Calculated properties

| Compound | Space group | System | Functional | Result | measured |
|---|---|---|---|---|---|
| Nb2WMoS8 | Pmm2, no. 25 | +3% uniaxial strain along [100] | PBE+D3(BJ) | lattice constant a 3.330 Å; lattice constant b 11.89 Å; lattice constant c 5.572 Å; density 5.434 g/cm³; mean distance to the nearest neighbour 2.421 Å; shortest distance from S to its first shell of neighbours 2.401 Å | - |
| SrCaTi2O6 | P4mm, no. 99 | +2.4% biaxial strain in the (001) plane | GGA-PBEsol | lattice constant a 3.949 Å; lattice constant c 7.670 Å; density 4.435 g/cm³; strain normal to the (001) plane -2.152 % | - |
| matlockite-type PrOCl | - | - | GGA-PBE | lattice constant a 4.048 Å; lattice constant c 6.903 Å; density 5.648 g/cm³; mean distance to the nearest neighbour 2.619 Å | a = 4.051, c = 6.81 Å (PbFCl type) |
| PbCdSSe | R3m | +3% biaxial strain in the (0001) plane | r2SCAN+rVV10 | lattice constant a 4.138 Å; lattice constant c 20.56 Å; density 7.034 g/cm³; mean distance to the nearest neighbour 2.847 Å; shortest distance from Pb to its first shell of neighbours 3.029 Å; longest distance from Pb to its first shell of neighbours 3.108 Å | - |
| TbFe3Ni6P5 | P63/mmc, no. 194 | - | GGA-PBE | lattice constant a 6.739 Å; lattice constant c 9.666 Å | - |
| Y2Ga2AlInN6 | P1, no. 1 | +0.75% uniaxial strain along [001] | LDA | lattice constant a 5.223 Å; lattice constant b 5.914 Å; lattice constant c 5.979 Å; density 5.639 g/cm³; mean distance to the nearest neighbour 1.976 Å; shortest distance from Y to its first shell of neighbours 2.212 Å | - |
| GeBi2S2Te2 | I-4m2, no. 119 | at 8 GPa | GGA-PBEsol | lattice constant a 5.678 Å; lattice constant c 10.42 Å; density 8.008 g/cm³; mean distance to the nearest neighbour 2.691 Å; shortest distance from Te to its first shell of neighbours 2.893 Å; longest distance from Te to its first shell of neighbours 3.160 Å | - |
| Mg2Zn3O5 | Imm2, no. 44 | -1% uniaxial strain along [100] | GGA-PBEsol | lattice constant a 3.200 Å; lattice constant b 16.06 Å; lattice constant c 4.600 Å; density 4.562 g/cm³; mean distance to the nearest neighbour 1.968 Å; shortest distance from O to its first shell of neighbours 1.962 Å | - |
| MoCr3 | Cmmm, no. 65 | +1% uniaxial strain along [010] | GGA-PBEsol | lattice constant a 2.914 Å; lattice constant b 4.195 Å; lattice constant c 8.081 Å; density 8.470 g/cm³; mean distance to the nearest neighbour 2.433 Å; shortest distance from Cr to its first shell of neighbours 2.393 Å | - |
| NbTaSi2 | Pmm2 | at 2.5 GPa | r²SCAN | lattice constant a 4.633 Å; lattice constant b 7.494 Å; lattice constant c 7.097 Å; density 8.896 g/cm³; mean distance to the nearest neighbour 2.578 Å; mean distance from the Nb site to its first shell of neighbours 2.837 Å | - |
| Ge3Si | P-6m2, no. 187 | +2% uniaxial strain along [0001] | r²SCAN | lattice constant a 3.942 Å; lattice constant c 13.31 Å; density 4.562 g/cm³; mean distance to the nearest neighbour 2.424 Å; shortest distance from Si to its first shell of neighbours 2.396 Å; longest distance from Si to its first shell of neighbours 2.421 Å | - |
| Lu4AlNbO10 | Cc, no. 9 | +4.5% biaxial strain in the (001) plane | GGA-PBE | lattice constant a 15.53 Å; lattice constant b 7.162 Å; lattice constant c 10.55 Å; density 6.582 g/cm³; mean distance to the nearest neighbour 1.944 Å; shortest distance from Al to its first shell of neighbours 1.787 Å | - |
| TaNbCo4 | P-6m2, no. 187 | - | GGA-PBEsol | lattice constant a 4.707 Å; lattice constant c 7.637 Å; density 11.55 g/cm³; mean distance to the nearest neighbour 2.471 Å; shortest distance from Ta to its first shell of neighbours 2.748 Å; longest distance from Ta to its first shell of neighbours 2.891 Å | - |
| InGaNAs | R3m | at 8 GPa | GGA-PBE | lattice constant a 3.707 Å; lattice constant c 18.29 Å; density 6.262 g/cm³; mean distance to the nearest neighbour 2.110 Å; shortest distance from As to its first shell of neighbours 2.353 Å; longest distance from As to its first shell of neighbours 2.583 Å | - |
| GaScAl2O6 | Imm2, no. 44 | - | r²SCAN | lattice constant a 5.175 Å; lattice constant b 7.416 Å; lattice constant c 4.861 Å; density 4.712 g/cm³; mean distance to the nearest neighbour 1.879 Å | - |
| Ge2SbGaTe5 | P3m1, no. 156 | - | rev-vdW-DF2 | lattice constant a 4.195 Å; lattice constant c 16.77 Å; density 6.334 g/cm³; mean distance to the nearest neighbour 2.928 Å | - |
| Pb5Sn5S6Te4 | Cm, no. 8 | -1.2% biaxial strain in the (100) plane | GGA-PBEsol | lattice constant a 30.66 Å; lattice constant b 4.222 Å; lattice constant c 8.532 Å; density 7.073 g/cm³; mean distance to the nearest neighbour 2.875 Å; shortest distance from Te to its first shell of neighbours 2.999 Å | - |
| β-Ti | - | at 1.5 GPa | GGA-PBE | lattice constant a 3.235 Å; density 4.696 g/cm³; mean distance to the nearest neighbour 2.802 Å; shortest distance from Ti to its first shell of neighbours 2.802 Å; longest distance from Ti to its first shell of neighbours 2.802 Å; change in volume -1.355 % | Ti (β (bcc), Im-3m) at ambient pressure: a = 3.307 Å (above 900 °C); Ti (β, bcc, Im-3m) at ambient pressure: density 4.32 g/cm³ (high-temperature phase, actual measurement temperature unclear) |
| Ni2GeSi | P21/m | +2.4% uniaxial strain along [100] | GGA-PBEsol | lattice constant a 5.352 Å; lattice constant b 3.329 Å; lattice constant c 5.642 Å; density 7.206 g/cm³; mean distance to the nearest neighbour 2.300 Å; shortest distance from Ge to its first shell of neighbours 2.335 Å | - |
| AlBN2 | Cm, no. 8 | at 12 GPa | rev-vdW-DF2 | lattice constant a 12.62 Å; lattice constant b 2.687 Å; lattice constant c 7.227 Å; density 3.105 g/cm³; mean distance to the nearest neighbour 1.577 Å | - |
| Pr2Co4Ni3B3 | P6/mmm, no. 191 | - | GGA-PBE | lattice constant a 5.114 Å; lattice constant c 13.01 Å | - |
| LaCN2Cl | P21/m, no. 11 | - | GGA-PBEsol | lattice constant a 5.308 Å; lattice constant b 3.985 Å; lattice constant c 7.464 Å; density 4.589 g/cm³; mean distance to the nearest neighbour 1.844 Å; β of the conventional cell 100.7 ° | a = 5.33, b = 4.03, c = 7.545 Å (single crystal, 293 K, single-crystal X-ray diffraction, on the paper's own axes) |
| TaMoS2Se2 | - | freestanding sheet | GGA-PBEsol | lattice constant a 3.291 Å; lattice constant b 5.699 Å; mean distance to the nearest neighbour 2.451 Å; height between the outermost atoms 3.312 Å; shortest distance from Ta to its first shell of neighbours 2.435 Å; longest distance from Ta to its first shell of neighbours 2.583 Å | - |
| β-Ge3N4 | P63/m | - | GGA-PBEsol | lattice constant a 8.057 Å; lattice constant c 3.085 Å; density 5.246 g/cm³; mean distance to the nearest neighbour 1.837 Å; shortest distance from Ge to another atom 1.835 Å | a = 8.028, c = 3.077 Å (β); Ge3N4 (rhombohedral, R-3): density 5.25 g/cm³ (pycnometry) |
| SnGe | I-4m2, no. 119 | +2.4% uniaxial strain along [110] | GGA-PBE | lattice constant a 5.586 Å; lattice constant c 3.085 Å; density 6.605 g/cm³; mean distance to the nearest neighbour 2.898 Å; shortest distance from Sn to its first shell of neighbours 2.898 Å; longest distance from Sn to its first shell of neighbours 3.085 Å | - |
| Ru3Co | Imm2, no. 44 | +1.5% uniaxial strain along [010] | GGA-PBEsol | lattice constant a 2.653 Å; lattice constant b 8.441 Å; lattice constant c 4.532 Å; density 11.85 g/cm³; mean distance to the nearest neighbour 2.583 Å; shortest distance from Co to its first shell of neighbours 2.580 Å | - |
| Ge3Si3N8 | P-6, no. 174 | -1.5% biaxial strain in the (0001) plane | GGA-PBE | lattice constant a 7.768 Å; lattice constant c 3.034 Å; density 4.338 g/cm³; mean distance to the nearest neighbour 1.763 Å; shortest distance from N to its first shell of neighbours 1.727 Å; longest distance from N to its first shell of neighbours 1.852 Å | - |
| LuInScAlO6 | R3, no. 146 | - | r²SCAN | lattice constant a 5.350 Å; lattice constant c 13.96 Å; density 6.590 g/cm³; mean distance to the nearest neighbour 1.997 Å | - |
| VPtTe4 | P2/m, no. 10 | -1% biaxial strain in the (001) plane | PBE+D3(BJ) | lattice constant a 5.568 Å; lattice constant b 3.791 Å; lattice constant c 6.919 Å; density 8.603 g/cm³; mean distance to the nearest neighbour 2.687 Å; shortest distance from V to its first shell of neighbours 2.688 Å | - |
| GaBP2 | P-4m2, no. 115 | Pmm2 order with 67% unlike pairs | GGA-PBE | lattice constant a 3.503 Å; lattice constant c 10.37 Å; density 3.719 g/cm³; mean distance to the nearest neighbour 2.122 Å | - |
| TiZrGe2 | Cmmm | at 5 GPa | r²SCAN | lattice constant a 3.806 Å; lattice constant b 4.781 Å; lattice constant c 7.463 Å; density 6.954 g/cm³; mean distance to the nearest neighbour 2.629 Å; mean distance from the Zr site to its 12 nearest neighbours 2.965 Å | - |
| ThCr2Si2-type YIr2Si2 | - | at 3 GPa | LDA | lattice constant a 3.995 Å; lattice constant c 9.785 Å; density 11.26 g/cm³; mean distance to the nearest neighbour 2.502 Å; change in volume -1.452 % | YIr2Si2 (ThCr2Si2-type (low-temperature polymorph), I4/mmm) at ambient pressure: a = 4.048 Å (300 K, powder XRD) |